{"formula": "hexagonal ZrCoSi", "sg": "P6_3mc", "xc": "PET-OMat-S (machine-learned potential)", "single-crystal elastic constant C44 [GPa]": 81.07, "νH": 0.315, "longitudinal sound speed in the polycrystalline material [km/s]": 6.066, "vt (polycrystal) [km/s]": 3.156, "Debye temperature derived from elastic moduli [K]": 424.2}
{"formula": "cubic Fe3CoN4", "sg": "P-43m", "xc": "DFT-PBEsol", "density of states within about 0.2 eV of the Fermi energy [states/eV per atom]": 0.527}
{"formula": "rhombohedral Sr2TeBr2", "sg": "R-3m", "xc": "vdW-DF-cx", "single-crystal elastic constant C13 [GPa]": 18.29, "single-crystal elastic constant C33 [GPa]": 29.38, "single-crystal elastic constant C44 [GPa]": 15.08, "νH": 0.287}
{"formula": "orthorhombic Mn2CoFe3", "sg": "Cmmm", "xc": "DFT-r2SCAN", "calculated band gap Eg [eV]": 0.00}
{"formula": "monoclinic TaCl3Br", "sg": "C2/m", "xc": "DFT (LDA)", "calculated band gap Eg [eV]": 0.96}
{"formula": "tetragonal FeCo4In5", "sg": "P4/mmm", "xc": "OFR2", "density of states within about 0.2 eV of the Fermi energy [states/eV per atom]": 0.680, "spin polarisation near the Fermi level [%]": -18.53, "highest spin magnetic moment among all atomic sites [μ_B]": 2.600}
{"formula": "orthorhombic MnFe3", "sg": "Pmma", "case": "+4.5% axial strain along [100] at fixed cross-section", "xc": "DFT-r2SCAN", "calculated band gap Eg [eV]": 0.00}
{"formula": "3R-MoSe2", "case": "-2% strain applied along the [0001] axis", "xc": "HSE06+D3", "mean atomic volume [Å3/atom]": 19.8}
{"formula": "K3SbO4", "sg": "Imm2", "xc": "DFT-r2SCAN", "hole effective mass (harmonic mean over directions) [m_e]": 3.118}
{"formula": "MoP2", "sg": "Cmc21", "case": "+1.6% biaxial strain in the (001) plane, other dimensions held", "observed": "unstrained MoP2 (orthorhombic Cmc21): band gap 0 eV (metallic, no gap)", "xc": "SG4", "calculated band gap Eg [eV]": 0.00}
{"formula": "monoclinic Co5Pd2", "sg": "C2/m", "xc": "SevenNet-0 (machine-learned potential)", "mean atomic volume [Å3/atom]": 12.4}
{"formula": "HfNb2WC4", "sg": "R3m", "xc": "PET-OMAD-S (machine-learned potential)", "remark": "without LO-TO splitting", "highest optical phonon frequency at Γ [cm^-1]": 683}
{"formula": "hexagonal LaSH", "sg": "P-6m2", "xc": "PBEsol+D3(BJ)", "hole effective mass (harmonic mean over directions) [m_e]": 0.411}
{"formula": "monoclinic ordered Ga2Te0.5Se2.5", "sg": "C2", "case": "fixed Sc4TeSe5 cell", "xc": "HSE03", "calculated band gap Eg [eV]": 0.00}
{"formula": "tetragonal ordered Mg0.5Zn0.5Se", "sg": "P4/mmm", "xc": "SevenNet-0 (machine-learned potential)", "remark": "without LO-TO splitting", "highest optical phonon frequency at Γ [cm^-1]": 205}
{"formula": "orthorhombic TaAl2", "sg": "Pnma", "xc": "DFT-r2SCAN", "density of states within about 0.4 eV of the Fermi energy [states/eV per atom]": 0.368, "E − E(P6422) [meV per atom]": -241.8}
{"formula": "orthorhombic MgCdHg2Te4", "sg": "Pmm2", "xc": "DFT-r2SCAN", "theoretical density [g/cm³]": 6.216, "mean distance to the closest neighbouring atom [Å]": 2.819, "a-axis lattice constant [Å]": 4.641, "b-axis length [Å]": 9.272, "lattice parameter c [Å]": 6.507, "avg. NN distance at the Te site (4 neighbors) [Å]": 2.833}
{"formula": "trigonal Pb6SSe4Te", "sg": "P3m1", "xc": "sX-LDA", "calculated band gap Eg [eV]": 0.62}
{"formula": "cubic WSnO4", "sg": "P2_13", "observed": "WSnO4 (Pnna): volume 13.65 Å³/atom (diffraction)", "xc": "PET-OMat-S (machine-learned potential)", "mean atomic volume [Å3/atom]": 18.5}
{"formula": "tetragonal HfVRuNi", "sg": "P4mm", "xc": "SevenNet-l3i5 (machine-learned potential)", "single-crystal elastic constant C44 [GPa]": 33.46, "νH": 0.412, "longitudinal sound speed in the polycrystalline material [km/s]": 4.661, "vt (polycrystal) [km/s]": 1.801, "Debye temperature derived from elastic moduli [K]": 247.2}
{"formula": "orthorhombic Au5Co", "sg": "Cmmm", "case": "(010)-layered antiferromagnetic order", "xc": "DFT-PBEsol", "theoretical density [g/cm³]": 17.97, "mean distance to the closest neighbouring atom [Å]": 2.786}
{"formula": "tetragonal WMn2Zn", "sg": "P4/mmm", "xc": "DFT-r2SCAN", "remark": "doubtful", "lowest zone-center optical phonon frequency (negative if imaginary) [cm^-1]": 134.3}
{"formula": "orthorhombic Cr2HgN", "sg": "Pmmn", "xc": "PET-OMat-S (machine-learned potential)", "shear modulus (VRH average) [GPa]": 44.64, "aggregate Young's modulus Y (VRH) [GPa]": 118.2, "νH": 0.324, "longitudinal sound speed in the polycrystalline material [km/s]": 4.185, "vt (polycrystal) [km/s]": 2.135, "Debye temperature derived from elastic moduli [K]": 299.1}
{"formula": "Ca2Lu2O5", "sg": "P4/mmm", "xc": "HISS+SOC", "CBM effective mass [m_e]": 0.41}
{"formula": "Ta3Pd", "sg": "Pm-3n", "xc": "DFT-r2SCAN", "calculated band gap Eg [eV]": 0.00}
{"formula": "LaIrGe3", "sg": "I4mm", "observed": "band gap 0 eV (a metal, no gap)", "xc": "DFT (LDA)", "calculated band gap Eg [eV]": 0.00}
{"formula": "Rb2SnH5F", "sg": "I4mm", "case": "+2.25% uniaxial strain along [100]", "xc": "DD-r²SCANH", "calculated band gap Eg [eV]": 4.50}
{"formula": "tetragonal TiAg3", "sg": "I4/mmm", "xc": "TM", "mean atomic volume [Å3/atom]": 16.6}
{"formula": "tetragonal MnCo5Ga2", "sg": "I4/mmm", "xc": "DFT-PBEsol", "magnetic moment [Bohr magnetons per atom]": 1.11}
{"formula": "tetragonal KNa2PO4", "sg": "I-42m", "xc": "RPA@r²SCAN", "E_form [eV per atom]": -2.42}
{"formula": "orthorhombic La3SiN", "sg": "Cmcm", "xc": "MACE-MPA-0 (machine-learned potential)", "remark": "doubtful: it relaxed to a cell whose proportions differ from the given one's by over 8%", "E_form [eV per atom]": -0.87}
{"formula": "trigonal ScHf3C2S2", "sg": "P3m1", "xc": "MS2", "density of states within about 0.2 eV of the Fermi energy [states/eV per atom]": 0.316}